DFT results

Q: What does PET-OMATPES (a learned potential that was trained on r2SCAN), at its own relaxed structure and not DFT's give for C15 LuRh2 (space group Fd-3m)?
A: The E$_f$ is -0.8 eV atom⁻¹.

Task: estimate the SCAN result for orthorhombic SrH$_2$.
Answer: E$_f$ -0.7 eV atom⁻¹
In experiments on SrH2 (Pnma), the formation enthalpy is -177 kJ/mol, or -0.611 eV/atom (α, PbCl2 type, 298 K).

Q: What does vdW-DF2 give for hcp Re?
A: The atomic volume is 16 Å³/atom.
Experiment gives Re (P63/mmc) a volume of 14.71 Å³/atom (diffraction).

Task: estimate the optB86b-vdW result for NaCaB5O6(OH)6·5H2O (space group P-1).
Answer: isotropic shear modulus 19.6 GPa, Young's modulus of a randomly oriented polycrystal 50.8 GPa, aggregate Poisson's ratio 0.295, elastic stiffness c11 83.6 GPa, elastic stiffness c12 19.8 GPa and elastic stiffness c13 22.5 GPa

Task: estimate the r2SCANh result for cubic Fe$_3$O$_4$.
Answer: E$_f$ -1.8 eV atom⁻¹
Measurements on it find a formation enthalpy of -1118 kJ/mol (magnetite, 298 K).

Q: What does DFT-PBE give for orthorhombic ZnSiN$_2$?
A: The E$_f$ is -0.8 eV atom⁻¹.

Task: estimate the BEEF-vdW result for Al$_3$Sc$_2$Y$_3$O$_{12}$ garnet.
Answer: E$_f$ -3.4 eV atom⁻¹

Task: estimate the AM05 result for rocksalt RbH.
Answer: atomic volume 27 Å³/atom
In experiments on it, the volume is 27.50 Å³/atom (diffraction).

Task: estimate the SCAN result for neodymium boride (NdB$_6$) (space group Pm-3m).
Answer: E$_f$ -0.5 eV atom⁻¹
In the lab, it shows a formation enthalpy of -327 kJ/mol (at 298 K).

Task: estimate the r2SCAN+D3 result for Pb2VO2(SeO3)2Cl (space group P21).
Answer: length of lattice vector a 8.313 Å, b-axis lattice constant 5.277 Å, c-axis lattice parameter 10.666 Å and interaxial angle β 111.74 degrees
In experiments on Pb2VO2(SeO3)2Cl (P21), a = 8.333, b = 5.317, c = 10.71 Å (single crystal, 293 K, single-crystal X-ray diffraction, on the paper's own axes).

Q: What does optB86b-vdW give for CeCu2Si2 (space group I4/mmm, #139)?
A: The length of lattice vector a is 4.073 Å and the c-axis lattice parameter is 9.772 Å.
Experiment gives it a = 4.094, c = 9.93 Å (ThCr2Si2 type, 298 K).

Task: estimate the HSE06+D3 result for rutile-type RuO$_2$.
Answer: length of lattice vector a 4.473 Å and c-axis lattice parameter 3.087 Å
In experiments on it, a = 4.51, c = 3.11 Å (tetragonal).

Q: What does r2SCAN+D4 give for cubic La$_2$O$_3$ (space group Ia-3)?
A: The E$_f$ is -3.7 eV atom⁻¹.
As measured, La2O3 (P-3m1) has a formation enthalpy of -1796 kJ/mol.

Task: estimate the HISS result for delta-PbCsI$_3$ (space group Pnma) (on the r2SCAN+rVV10 structure).
Answer: calculated E$_g$ (direct) 3.47 eV

Q: What does r2SCAN+D3 give for ferberite (FeWO4) (space group P2/c) (remark: D3 may have made this false; in its own antiferromagnetic order)?
A: The magnetization M is 0.0 Bohr magnetons per atom.

Q: What does RPBE give for AuCl3 (space group P21/c) (remark: it relaxed far from the starting structure)?
A: The atomic volume is 45 Å³/atom.
Experiment gives it a volume of 26.81 Å³/atom (diffraction).

Q: What does r2SCAN0 give for C15 Fe$_2$Y?
A: The Y spin moment is 0.79 μ_B and the Fe spin moment is 3.12 μ_B.
When it is measured, the ordered moment is 1.77 μB (MgCu2 type, for Fe).

Q: What does PBE+U give for cesium manganese bromide (CsMnBr$_3$) (space group P6$_3$/mmc)?
A: The bulk modulus is 11 GPa.

Q: What does G0W0 from HSE06 give for cesium tin iodide (CsSnI$_3$) (space group Pnma) (on the r2SCAN+rVV10 structure) (remark: it relaxed far from the starting structure)?
A: The calculated E$_g$ (direct) is 1.62 eV.

Q: What does DFT-r2SCAN give for potassium zinc tin selenide (K$_2$ZnSn$_2$Se$_6$) (space group P4/ncc)?
A: The length of lattice vector a is 8.290 Å and the c-axis lattice parameter is 19.695 Å.
In the lab, it shows a = 8.151, c = 19.57 Å (293 K, diffraction).

Task: estimate the DFT-r2SCAN result for the Mn-Ni compound MnNi (space group P4/mmm).
Answer: atomic volume 12 Å³/atom
As measured, it has a volume of 11.89 Å³/atom (diffraction).

Task: estimate the optB86b-vdW result for AgCs$_2$SbCl$_6$ double perovskite.
Answer: E$_f$ -1.5 eV atom⁻¹

Task: estimate the PET-OMATPES (a learned potential that was trained on r2SCAN), at its own relaxed structure and not DFT's result for η-Sn$_4$Au (space group Ccce).
Answer: E$_f$ 0.0 eV atom⁻¹
Experimentally, Sn4Au (η, Aea2) has a formation enthalpy of -38.7 kJ/mol (273 K).

Q: What does r2SCAN+rVV10 give for barite-type CrBaO$_4$?
A: The isotropic shear modulus is 17.3 GPa, the Young's modulus of a randomly oriented polycrystal is 47.3 GPa, the aggregate Poisson's ratio is 0.368, the elastic stiffness c11 is 100 GPa, the elastic stiffness c12 is 54.7 GPa and the elastic stiffness c13 is 39.1 GPa.